LaLuO3 in P3m1 by PBE → calculated band gap 4.1 eV [measured: LaLuO3 (perovskite, Pnma): optical gap 5.6 eV]
ScGaAl₂N₄ in P3m1, trigonal, +1.5% biaxial (0001) strain at constant perpendicular cell length by GW (G0W0 from PBEsol) → calculated band gap 4.2 eV
ordered Hf₀.₅Zr₀.₅O₂ in P4̄m2, tetragonal, cell parameters taken from HfTiO₄ by r2SCAN0 → calculated band gap 7.2 eV
W₃MoS₇Te, sheet, isotropic in-plane strain of -2.4% by revTPSS → calculated band gap 1.7 eV
MnFeCo₂ in P2/m, monoclinic by PBE → calculated band gap 0.0 eV
ordered SnS₀.₅Se₁.₅ in P3̄m1, trigonal, P3̄m1 ordered phase, 25% dissimilar pairs by PBE+D3 → calculated band gap 0.4 eV
MnNiP in P-62m, -3.6% biaxial strain in the (0001) plane, other dimensions held by LDA → calculated band gap 0.0 eV
GaAl3N4 in P3m1, +3% biaxial strain in the (0001) plane by GW (G0W0 from PBE) → calculated band gap 4.4 eV [measured: Al0.75Ga0.25N (alloy, wurtzite, P63mc): band gap 5.25 eV (film, 300 K, deep-UV photoluminescence)]
YScAl₂O₆ in P2₁/c, monoclinic by PBEsol → calculated band gap 3.2 eV
Ga₄NP₃ in P4̄m2, tetragonal by GW (G0W0 from PBE) → calculated band gap 1.0 eV
MoSi₃C₄ in P3m1, trigonal, applied [112̄0]–[11̄00] shear of +3% by PBEsol → calculated band gap 0.0 eV
InAlP2 in P3m1, +1% uniaxial strain along [1-100] by LDA → calculated band gap 1.0 eV [measured: Al0.5In0.5P (alloy, F-43m): smallest direct gap 2.61 eV (film, 6e+17 carriers per cm³, p-type cladding layer in laser structure, photoreflectance)]
Si₂GeN₄ in P2₁/m, monoclinic by HSE06@PBE → calculated band gap 5.2 eV
FeNiB8 in C2/m by PBEsol → calculated band gap 0.0 eV
CuBr-IV, +1.5% (001) biaxial strain by PBE (remark: doubtful: the cell may not be fully relaxed) → calculated band gap 0.9 eV [measured: unstrained CuBr (γ, cubic, F-43m): band gap 3.08 eV (direct, at low temperature)]
ε-Fe2N-type W₂C, +2.4% (101̄0) biaxial strain by LAK → calculated band gap 0.0 eV [measured: unstrained W2C (orthorhombic, Pbcn): band gap 0 eV (metallic, no gap)]
orthorhombic ZnGeN₂ in Pna2₁, orthorhombic by B3LYP → calculated band gap 3.4 eV [measured: band gap 3.4 eV (vapor-liquid-solid grown, photoluminescence)]
MoCoNiCu in I4̄m2, tetragonal, applied [110]–[001] shear of +2.25% by LDA → calculated band gap 0.0 eV
Fe₃Co₂Pd in Cmmm, orthorhombic by PBEsol → calculated band gap 0.0 eV
ordered Hf₀.₂₅Ti₀.₇₅O₂ in P2, monoclinic, +2.25% (001) biaxial strain by r2SCAN0 → calculated band gap 5.2 eV
NbWS4, sheet, +2% uniaxial strain in its plane, at right angles to a shortest lattice vector by GFN1-xTB (tight binding) → calculated band gap 0.0 eV
HfSnS4 in P3m1, +2.25% shear strain between [1-100] and [11-20] by HSE06@PBE → calculated band gap 1.9 eV
CaTiS3 in P4mm by PBEsol (remark: doubtful: the gap is so narrow that the bands may be crossed or inverted) → calculated band gap 0.1 eV
AuBiF4 in Cmmm by PBE0@PBE → calculated band gap 2.6 eV